## SrGe2Br6 [C2/m]
DFT-HSE06 results
theoretical VBM–CBM gap: 3.28 eV

## TiCl3 [R-3], under 3 GPa
r2SCAN+D3(BJ) results
volume: 20.5 A^3/atom
measured: TiCl3 (R-3) at ambient pressure: volume = 24.04 Å³/atom (diffraction)